DFT results

Calculations on Ag₄Ge₅Si₃Zr₄ (I4mm) with DFT (r2SCAN) yield a volume of 17.7 Å³/atom.
With DFT (LDA), we obtain for Ba₂O₆SnZr (Fm3̄m) a calculated band gap of 4.05 eV. In the lab, BaZr0.5Sn0.5O3 (alloy, Pm-3m) shows a band gap of 4.2 eV (UV-vis diffuse reflectance at room temperature).
Calculations on InNi₃ (Pm3̄m) with DFT (LDA) yield a density of states within about 0.4 eV of the Fermi level of 1.191 states/eV per atom and a largest spin moment on one atom of 0.218 μB.
Calculations on an Au(Rh) center in Al₃CoCuRh (C2) (1 out of 4) with DFT (r2SCAN) yield a substitution energy of 1.91 eV.
With DFT (PBEsol), we obtain for Ag₃BiSe₄ (Pmn2₁) a density of states within about 0.4 eV of the Fermi level of 0.622 states/eV per atom.
With DFT (PBEsol), we obtain for InN₃ScY(001) surface (P4/nmm) (thickness t = 13.9 Å) an electron affinity of 3.01 eV.
Calculations on Ru₆SbTi₅(001) surface (Immm) (thickness t = 19.6 Å) with HSEsol (remark: doubtful: it includes the strain energy of another functional's geometry) yield a surface energy of 3.26 J/m2.
Calculations on BrNb₂Pt₂S₇ (P3m1) (intermediate pair) with PET-OMat-S (machine-learned potential) (remark: doubtful: it includes the strain energy of another functional's geometry) yield an interaction energy of the pair (negative for attraction) of 1.172 eV.